Simulation summary

| crystal | space group | method | volume [Å³/atom] | lab value |
|---|---|---|---|---|
| ZrPtSi | P-62m, hexagonal | r²SCAN | 16.4 | ZrPtSi (Pnma): volume 16.17 Å³/atom (295 K, diffraction) |